Computed values

LaNiO3 (R-3c) was studied in DFT-PBEsol, where its mean atomic volume equals 10.9 Å³/atom. Measurements on it find a volume of 11.25 Å³/atom (diffraction). Within PET-OMat-S (machine-learned potential), CaScTl6 (P4/mmm) is found to have a mean atomic volume of 27.5 Å³/atom.